First-principles data

Q: What does hybrid DFT (HSE06) give for In3BP2Sb2 (space group Pmm2, no. 25)?
A: The calculated band gap is 0.00 eV.

Q: What does DFT (LDA) give for K2S2O5 (space group P2_1/m, no. 11) (-1.5% biaxial strain in the (001) plane)?
A: The calculated band gap is 3.40 eV.

Task: estimate the hybrid DFT (HSE06) result for In2AuPd5 (space group I4/mmm, no. 139).
Answer: calculated band gap 0.00 eV

Q: What does hybrid DFT (HSE06) give for Y2VAsO8 (space group I-4m2)?
A: The calculated band gap is 5.02 eV.

Task: estimate the hybrid DFT (HSE06) result for SnSr4Te5 (space group I4/mmm, no. 139).
Answer: calculated band gap 1.22 eV

Task: estimate the hybrid DFT (HSE06) result for marcasite-type FeSe2 (space group Pnnm).
Answer: calculated band gap 1.64 eV
Experimentally, it has a band gap of 1.0 eV (orthorhombic).

Task: estimate the DD-RSH-CAM result for Ta2O5 (space group Cmmm) (+0.8% biaxial strain in the (010) plane).
Answer: calculated band gap 4.47 eV
Measurements on Ta2O5 (phase not stated) find a band gap of 4.0 eV (n-type).

Task: estimate the r2SCAN+SOC result for IrO3 (space group R-3c, no. 167).
Answer: calculated band gap 0.00 eV

Q: What does DFT (PBEsol) give for AuAgSb (space group P4/nmm, no. 129)?
A: The calculated band gap is 0.00 eV.

Q: What does HSE12s give for ZnBeTe2 (space group P-4m2, no. 115) (-1.6% uniaxial strain along [110])?
A: The calculated band gap is 2.46 eV.

Task: estimate the DFT (r2SCAN) result for SnZnLi2Se2Te2 (space group C2, no. 5).
Answer: calculated band gap 1.21 eV

Q: What does rev-vdW-DF2 give for MgTe (space group P-3m1, no. 164)?
A: The calculated band gap is 1.84 eV.
Measurements on MgTe (F-43m) find a band gap of 3.5 eV (quoted in the Experimental column of Table 1).

Task: estimate the hybrid DFT (HSE06) result for Li2SiS3 (space group Cmc2_1, no. 36).
Answer: calculated band gap 4.13 eV

Task: estimate the hybrid DFT (HSE06) result for Cd3Hg2S2Te3 (space group Imm2, no. 44) (on the lattice of Hg2Zn3S2Te3).
Answer: calculated band gap 0.80 eV

Task: estimate the mBJ result for CsRbNaIrCl6 (space group F-43m).
Answer: calculated band gap 2.52 eV

Task: estimate the DFT (PBEsol) result for In3LiAs2Te2 (space group P-4m2, no. 115).
Answer: calculated band gap 0.35 eV